First-principles data

At the DFT-r2SCAN level, the (0001) surface of AgRuO3 (R-3) (ending in Ag over 3 O) shows an outward displacement of the outermost Ag atoms relative to the slab centre of -0.36 Å.
At the DFT-r2SCAN level, Fe7Co(110) surface (Im-3m, no. 229) (top layer 4 Fe, then Fe3Co) shows a work function of 4.88 eV.
According to DFT-r2SCAN, Sr2C3(100) surface (Fdd2, no. 43) (top layer SrC, then C) has a theoretical surface gap of 0.00 eV.
According to DFT-r2SCAN, a neutral Zr vacancy in L12 ZrIr3 (Pm-3m) (Zr-rich) has a formation energy before geometry optimization of 6.85 eV and a ΔM_tot of 0.0 μ_B.
At the r²SCAN+rVV10 with HSE06 band edges level, Al replacing Zn in ordered Cd0.875Zn0.125Te (F-43m, no. 216) shows a (+/0) thermodynamic transition level above the valence band edge of 1.59 eV and a (+/0) thermodynamic transition level below the conduction band edge of 0.01 eV.
At the r²SCAN+rVV10 level, Ca2IrB (R3m, no. 160) shows a theoretical energy band gap of 0.00 eV.
According to r²SCAN with HSE06 band edges, a vacant Ge site in CuAlGeS4 (I-4, no. 82) (remark: further charges may be stable) has a (+/0) thermodynamic transition level above the valence band edge of 0.61 eV, a (+/0) thermodynamic transition level below the conduction band edge of 2.36 eV, a (0/-) thermodynamic transition level above the valence band edge of 2.01 eV, a (0/-) thermodynamic transition level below the conduction band edge of 0.96 eV, a (-/2-) thermodynamic transition level above the valence band edge of 2.17 eV and a (-/2-) thermodynamic transition level below the conduction band edge of 0.80 eV.
At the DFT-HSE06 level, a random alloy of AgAlS1.792Se0.208 (I-42d) shows a theoretical band gap including spin-orbit coupling of 2.97 eV and a theoretical band-gap bowing of 0.93 eV.
At the DFT-r2SCAN level, Ba5SrAu5(101) surface (C2/m, no. 12) (top layer Ba5SrAu5, then Ba5SrAu5) shows a work function of 2.41 eV.
According to r²SCAN with HSE06 band edges, interstitial W in Zn2WO4 (C2/c) (remark: further charges may be stable) has a no-phonon line energy for electron trapping by the defect in charge state +3 of 1.56 eV, a lattice relaxation energy for electron capture by the +3 charge state of 0.44 eV, a mean phonon energy of the q → q − 1 electron-capture transition with q = +3 of 38 meV, a classical nonradiative multiphonon (NMP) barrier for electron capture in charge state +3 of 0.71 eV, a luminescence band maximum for radiative capture of an electron by the defect with charge +3 of 1.12 eV and a full width at half maximum of the emission band at 300 K for electron capture at charge +3 of 0.39 eV.
According to r²SCAN+rVV10 with HSE06 band edges, Ga on the Te site in chalcopyrite AgGaTe2 (remark: further charges may be stable) has a (0/-) thermodynamic transition level above the valence band edge of 0.49 eV and a (0/-) thermodynamic transition level below the conduction band edge of 0.75 eV.
According to DFT-r2SCAN, a neutral Sb vacancy in Ba2Mn3Sb2O2 (I4/mmm) (Sb-rich) has a formation energy before geometry optimization of 3.53 eV and a ΔM_tot of 0.4 μ_B.
At the DFT-r2SCAN level, SrBiTaO6(0001) surface (P-31c, no. 163) (top layer half a layer of Sr, then 3 O) shows a surface energy of 0.73 J/m2.
At the DFT-r2SCAN level, B2 NiAl(100) surface (top layer half a layer of Ni, then Al) shows a work function of 4.51 eV. In the lab, NiAl (CsCl structure (B2), Pm-3m) shows a work function of 4.81 eV ((110) face, photoemission low-energy cutoff).
According to DFT-r2SCAN, BaZnO2 (P3_121, no. 152) has a closest Zn–O contact distance of 1.92 Å and a closest Ba–O contact distance of 2.66 Å.
At the r²SCAN with HSE06 band edges level, Te vacancy in ZnBe3Te4 (P-43m) (remark: further charges may be stable) shows a no. of unpaired e⁻ (charge +2) of 0.00, a no. of unpaired e⁻ (charge 0) of 0.00, a no. of unpaired e⁻ (charge -1) of 1 and a no. of unpaired e⁻ (charge -2) of 0.00.
According to r²SCAN+rVV10 with HSE06 band edges, a vacant N site in C18H18Br2N2 (P2_1/c, no. 14) (remark: Its formation energy is below zero at every Fermi level, so either the crystal takes up this defect in bulk, or a competing phase that would limit it isn't listed) has a (+/0) thermodynamic transition level above the valence band edge of 1.01 eV, a (+/0) thermodynamic transition level below the conduction band edge of 3.14 eV, a (0/-) thermodynamic transition level above the valence band edge of 4.06 eV and a (0/-) thermodynamic transition level below the conduction band edge of 0.10 eV.
At the DFT-r2SCAN level, the (011) surface of ErRh3Si2 (Imma) (ending in half a plane of Rh over Er) shows a direction-averaged surface stress (tensile positive) of 1.2 N/m.
According to DFT-r2SCAN, Sr2Bi2O5(001) surface (P2_1/m, no. 11) (top layer Bi, then 2 O) has an outward displacement of the outermost Bi atoms relative to the slab centre of 0.01 Å.
At the DFT-HSE06 level, Ba2ZrTiO6(110) surface (Fm-3m, no. 225) (top layer 2 O, then Ba2ZrTiO2, from the bulk band edges) shows a CBM depth below vacuum of 3.33 eV.
At the r²SCAN+U level, Ca2TiNbO6 (P2_1/m, no. 11) shows a total magnetic moment per atom of 0.00 μB per atom.
At the r²SCAN with HSE06 band edges level, Cl on O's site in Mg3ZnO4 (Cm) (site 2a at 0.3 0 0.3) shows a (+/0) thermodynamic transition level above the valence band edge of 4.21 eV and a (+/0) thermodynamic transition level below the conduction band edge of 0.11 eV.
According to DFT-HSE06, vanadium replacing Sc in ordered Sc0.25Ga0.75N (Cm, no. 8) (remark: further charges may be stable) has a full width at half maximum of the emission band at 300 K for electron capture at charge +2 of 0.58 eV.
According to r²SCAN+rVV10 with HSE06 band edges, BiGaTe (Cm) has a p-type doping limit above the VBM of -0.05 eV.